{"formula": "SnC2N2S2", "sg": "P-1", "xc": "rVV10", "volume per atom [Å³ per atom]": 20, "observed": "volume = 19.85 Å³/atom (diffraction)"}
{"formula": "monoclinic PbCdSn2Se4", "sg": "C2/m, No. 12", "case": "-1.5% (010) biaxial strain", "xc": "DFT-r2SCAN", "volume per atom [Å³ per atom]": 27}
{"formula": "Sc2YGaN4", "sg": "C2/m", "xc": "HISS", "volume per atom [Å³ per atom]": 12}
{"formula": "tetragonal CaMg6Y", "sg": "P4/mmm, No. 123", "xc": "PET-MAD-S 1.6 (machine-learned potential)", "volume per atom [Å³ per atom]": 26}